First-principles data

NbMo in Cmmm, orthorhombic; PET-OMat-S (machine-learned potential); ΔH<sub>f</sub>: -0.06 eV per atom
NaLiBa<sub>6</sub>N<sub>2</sub> in P-6m2, hexagonal; PET-OMAD-S (machine-learned potential); ΔH<sub>f</sub>: -0.31 eV per atom
Ti4Ni4SiGe3 in Pm; RPBE (remark: doubtful: it includes the strain energy of another functional's geometry); ΔH<sub>f</sub>: -0.68 eV per atom
Hg<sub>3</sub>Mg<sub>3</sub>Se<sub>4</sub>S<sub>2</sub> in Cm, monoclinic; PBE+D3(BJ) (remark: doubtful: it includes the strain energy of another functional's geometry); ΔH<sub>f</sub>: -0.72 eV per atom
ZrTiGe<sub>2</sub>Si<sub>2</sub> in F222, orthorhombic; DFT (PBE); ΔH<sub>f</sub>: -0.48 eV per atom
tetragonal MoB; DFT (PBE); ΔH<sub>f</sub>: -0.51 eV per atom; vs observed: formation enthalpy = -103.9 kJ/mol (powder, 298 K)
NbV<sub>2</sub>SnO<sub>8</sub> in Immm, orthorhombic; DFT (PBEsol); ΔH<sub>f</sub>: -2.30 eV per atom
VWSi<sub>4</sub> in Cmmm, orthorhombic; DFT (PBE) (remark: doubtful: it includes the strain energy of another functional's geometry); ΔH<sub>f</sub>: -0.38 eV per atom